DFT results

According to rev-vdW-DF2, TiWSeTe3 (space group P3m1, #156) (P = 3 GPa) has a lowest zone-centre optic mode frequency (negative when imaginary) of 29.65 cm⁻¹.
According to LDA, hcp hafnium ((10-10) plane strained biaxially by +1.5%, remaining dimensions unchanged) has a DOS within ~0.2 eV of E_F of 0.848 states/eV per atom and a mean Fermi speed of 3.744 10⁵ m/s.
At the LDA level, molybdenum rhenium telluride (MoReTe4) (space group P-6m2, #187) shows a DOS within ~0.2 eV of E_F of 0.656 states/eV per atom, a spin polarization P close to the Fermi level of 9.84 % and a max. atomic spin moment m_s of 0.257 μ_B.
At the PBE level, HZO (space group P21/m, #11) (-1.2% biaxial strain parallel to (010)) shows a maximum first-shell bond length around hafnium of 2.089 angstrom and an out-of-plane strain ε_⊥ for the (010) orientation of 0.960 %.
According to LDA, zirconium silicon telluride (space group P4/nmm, #129) (uniaxial [110] strain of -3%) (remark: without LO-TO splitting) has a top zone-centre optical mode of 338 cm⁻¹.
At the MACE-MPA-0 (machine-learned potential) level, cadmium metastannate (space group Cm, #8) shows an E_form of -1.47 eV atom⁻¹.
At the PBEsol+D3(BJ) level, stishovite (SiO2) (space group P42/mnm) shows a cell volume per atom of 7.8 Å3/atom. Measurements on it find a volume of 7.77 Å³/atom (300 K, diffraction).
According to SCAN, titanium tantalum germanide (TiTaGe2) (space group Pmm2, #25) (+1% biaxial strain parallel to (100)) has a DOS within ~0.2 eV of E_F of 0.411 states/eV per atom and a mean Fermi speed of 6.278 10⁵ m/s.
According to PBE, manganese(II) telluride (space group Fm-3m, #225) (FM) has a net magnetic moment μ of 2.28 Bohr magnetons per atom.
According to PBEsol, lithium fluoride has a cell volume per atom of 8.0 Å3/atom. Experimentally, it has a volume of 8.17 Å³/atom (diffraction).
According to PBEsol, CuNaB2Te4 (space group I422, #97) (P = 2 GPa) has a (V − V_0)/V_0 of -4.245 %.
According to revPBE, Pb2GeSi (space group R3m, #160) has a theoretical VBM–CBM gap of 0.00 eV.
According to PBE+D3(BJ), SnVS2Se2 (space group P3m1, #156) (-0.8% biaxial strain parallel to (0001)) has a DOS within ~0.2 eV of E_F of 0.352 states/eV per atom, a spin polarization P close to the Fermi level of 73.14 %, a max. atomic spin moment m_s of 1.148 μ_B, an E_strained − E_unstrained of 1.125 meV atom⁻¹ and an average in-plane stress (tensile positive) of -1.103 GPa.
According to PBEsol, lanthanum iron aluminum oxide (La3FeAl2O9) (space group P4/mmm, #123) has a DOS within ~0.4 eV of E_F of 0.195 states/eV per atom, a spin polarization P close to the Fermi level of -57.97 % and a max. atomic spin moment m_s of 2.100 μ_B.
At the rev-vdW-DF2 level, hydrogen chloride (space group I4mm, #107) shows a cell volume per atom of 19.3 Å3/atom. In experiments on HCl (Cmc21), the volume is 19.77 Å³/atom (diffraction).
At the PBE level, barium bismuth tantalum oxide (Ba2BiTaO6) (space group C2/m, #12) shows a density of 7.835 g/cm3, an average distance from each atom to its closest neighbor of 2.185 angstrom, an a-axis length of 10.53 angstrom, a b-axis length of 6.093 angstrom, a lattice constant c of 6.152 angstrom and a ∠(a, c) of the conventional cell of 125.2 deg.
According to PBEsol, vanadium tantalum silicide (VTaSi2) (space group Immm, #71) has a DOS within ~0.2 eV of E_F of 0.582 states/eV per atom and a mean Fermi speed of 5.492 10⁵ m/s.
According to SevenNet-l3i5 (machine-learned potential), Cd4SnSiO8 (space group F-43m) has an E_form of -1.45 eV atom⁻¹.
At the r2SCAN+rVV10 level, AlB3N4 (space group R3m, #160) (P = 0.5 GPa) shows a theoretical direct band gap of 0.712 eV.
According to revPBE+D3(BJ), potassium fluoride (space group Fm-3m, #225) (uniaxial [001] strain of +1%) has a CBM effective mass of 0.56 m_0.
According to SevenNet-l3i5 (machine-learned potential), bismuth ruthenium iron oxide (BiRuFe2O6) (space group R3, #146) has a cell volume per atom of 12.3 Å3/atom.
According to PET-MAD-S 1.6 (machine-learned potential), Na2Rb2PBr (space group P4mm, #99) has a bulk modulus of 17 GPa.
At the PET-OMAD-S (machine-learned potential) level, SnSi4C5 (space group I-4m2, #119) (-1.5% biaxial strain parallel to (100)) shows a cell volume per atom of 11.1 Å3/atom.
At the PBEsol level, FePtNi6 (space group P4/mmm) shows a cell volume per atom of 11.2 Å3/atom.
At the PBE level, Sn2HfSiO8 (space group C2) shows a CBM effective mass of 0.72 m_0.
At the PBE level, a sheet of C (+2.4% biaxial strain in its plane) (remark: doubtful) shows a work function of 4.44 eV.
According to PBEsol, VPF (space group Cmmm, #65) (remark: not the ground state) has a cell volume per atom of 14.1 Å3/atom.
According to HSE06@PBE, cadmium zinc sulfide (CdZn3S4) (space group P3m1, #156) (uniaxial [1-100] strain of -1.2%) has a theoretical direct band gap of 2.649 eV. Experiment gives Cd0.25Zn0.75S (alloy, P63mc) a band gap of 3.2 eV (film, optical absorption).
At the PET-OMat-S (machine-learned potential) level, GeSi2N4 (space group Pm, #6) shows a cell volume per atom of 11.3 Å3/atom.
According to LDA, ilmenite-type zinc metastannate (space group R-3, #148) (+2% biaxial strain parallel to (0001)) has a CBM effective mass of 0.16 m_0.
According to PBEsol0, NiTa2O6 (space group P-1) (+2% biaxial strain in the (001) plane) has a theoretical VBM–CBM gap of 4.92 eV.
According to PBE, cubic scandium trifluoride (remark: without LO-TO splitting) has a top zone-centre optical mode of 432 cm⁻¹. Measurements on it find a highest zone-centre phonon of 520 cm⁻¹ (powder, infrared absorption band).